Simulation summary

Compound & Space group & observed & Theory & Remark & Result \\
\hline
LaY5Bi6 & C2/m & - & PET-MAD-S 1.6 (machine-learned potential) & without LO-TO splitting & highest zone-center phonon frequency 141 cm⁻¹ \\
chalcopyrite CuBS2 & - & optical gap = 3.61 eV (at an unstated temperature, by diffuse reflectance, on a powder) & v2-sregTM & - & theoretical smallest direct gap 1.759 eV \\